According to PBEsol, W₃Pd₂ (space group I4/mmm) (+1% biaxial strain in the (110) plane) has a computed E_gap of 0.00 eV.
According to HSE06+D3, C₁₈H₁₀Cl₂O₂S₂ (space group P1̄) (at 4 GPa) has a computed E_gap of 1.86 eV. Measurements on C18H10Cl2O2S2 (P-1) at ambient pressure find an optical gap of 2.08 eV (295 K, optical spectroscopy).